First-principles data

PET-OMAD-S (machine-learned potential) gives Sc4AlN5 (R-3m) a compression modulus of 208 GPa.
When Sc (P63/mmc) is measured, the bulk modulus is 56.7 GPa (α, hcp, 300 K). GGA-PBE predicts that hcp Sc (P6_3/mmc) has a compression modulus of 54 GPa.
PET-OMat-S (machine-learned potential) gives MgVPI (P4/mmm) a compression modulus of 59 GPa.
GGA-PBEsol gives L10 CoPt (P4/mmm) a compression modulus of 252 GPa.
PET-OMat-S (machine-learned potential) gives AgTaNbMo3 (Cmm2) a compression modulus of 188 GPa.
rigid-ion Morse (force field) gives ZrGe3O8 (Cmmm) a compression modulus of 276 GPa.
In experiments on GaP (F-43m) at ambient pressure, the bulk modulus is 88.3 GPa. GFN1-xTB (tight binding) gives GaP (P6_3/mmc) (under 1.5 GPa pressure) a compression modulus of 40 GPa.
Measurements on Sn (I41/amd) find a bulk modulus of 52 GPa (polycrystal, annealed, commercial purity). RPBE+D3 predicts that simple cubic Sn has a compression modulus of 49 GPa.
PBE+D3(BJ) predicts that GeSSe (P21/m) has a compression modulus of 39 GPa.
In the lab, ZnTe (cubic ZnS type, F-43m) shows a bulk modulus of 51 GPa (mean cation polyhedral modulus, equals crystal's by symmetry). PET-OMat-S (machine-learned potential) predicts that wurtzite ZnTe has a compression modulus of 41 GPa.
PET-OMat-S (machine-learned potential) gives CoNi4Si10 (R-3m) a compression modulus of 145 GPa.
MACE-MPA-0 (machine-learned potential) gives Be3MgO4 (I-42m) a compression modulus of 173 GPa.
MACE-MPA-0 (machine-learned potential) predicts that CuCo3 (Cmmm) has a compression modulus of 197 GPa.
PET-OMat-S (machine-learned potential) gives AuCoSn8 (C222) a compression modulus of 51 GPa.
Experimentally, InN (wurtzite, P63mc) has a bulk modulus of 139 GPa (X-ray). GFN1-xTB (tight binding) predicts that InN (P6_3/mmc) has a compression modulus of 110 GPa.
MACE-MPA-0 (machine-learned potential) predicts that NbZn2 (Fd-3m) has a compression modulus of 148 GPa.
Measurements on unstrained MgGeO3 (ilmenite, R-3) find a bulk modulus of 195 GPa. MACE-MPA-0 (machine-learned potential) predicts that MgGeO3 (C2/m) (in the unit cell of MgSiO3) has a compression modulus of 168 GPa.
r2SCAN meta-GGA predicts that half-Heusler ScNiBi (F-43m) has a compression modulus of 100 GPa.
DFT-LDA gives Zn6S2Se3Te (P3m1) a compression modulus of 71 GPa.
r2SCAN meta-GGA predicts that κ-Fe3AlC (remark: doubtful) has a compression modulus of 175 GPa.
GGA-PBEsol predicts that ordered Sc0.75Ga0.25N (R-3m) (in the unit cell of Sc3InN4) has a compression modulus of 157 GPa.
PET-OMat-S (machine-learned potential) predicts that Mg10LiPb (P-62m) has a compression modulus of 32 GPa.
In experiments on Au (Fm-3m), the bulk modulus is 180 GPa (fcc). GGA-PBE gives Au (Fm-3m) a compression modulus of 141 GPa.
PET-OMAD-S (machine-learned potential) predicts that Ta3VC4 (Pmmm) has a compression modulus of 301 GPa.
r2SCAN meta-GGA gives Ge6SSe3Te2 (Cm) a compression modulus of 31 GPa.
GGA-PBEsol gives Ta2NbWO8 (Imm2) a compression modulus of 270 GPa.
Measurements on LaTe (Fm-3m) find a bulk modulus of 60.6 GPa. GGA-PBEsol predicts that rock-salt LaTe has a compression modulus of 62 GPa.
As measured, TiN (Fm-3m) has a bulk modulus of 292 GPa. r2SCAN meta-GGA predicts that osbornite (TiN) has a compression modulus of 300 GPa.
MACE-MPA-0 (machine-learned potential) predicts that Hf2ZrTi2N5 (R-3m) has a compression modulus of 260 GPa.
Measurements on Pd3Fe (atomically ordered cubic (Cu3Au type), Pm-3m) find a bulk modulus of 188 GPa (single crystal, high-pressure single-crystal neutron diffraction). PET-OMat-S (machine-learned potential) predicts that Pd3Fe (Pm-3m) (in the unit cell of Co3Fe) has a compression modulus of 661 GPa.
SevenNet-l3i5 (machine-learned potential) predicts that Ni3TlTe3 (P63/m) has a compression modulus of 33 GPa.
PET-MAD-S 1.6 (machine-learned potential) gives ordered Sc0.5In0.5N (R-3m) a compression modulus of 194 GPa.